C6H6N4O (P21/c): calculated and measured properties

### Volume
| source | value | notes |
|---|---|---|
| expt. | 11.00 Å³/atom | 298 K, diffraction |
| expt. | 10.72 Å³/atom | 293 K, diffraction |
| r2SCAN+rVV10 | 9.98 Å³/atom | calculated |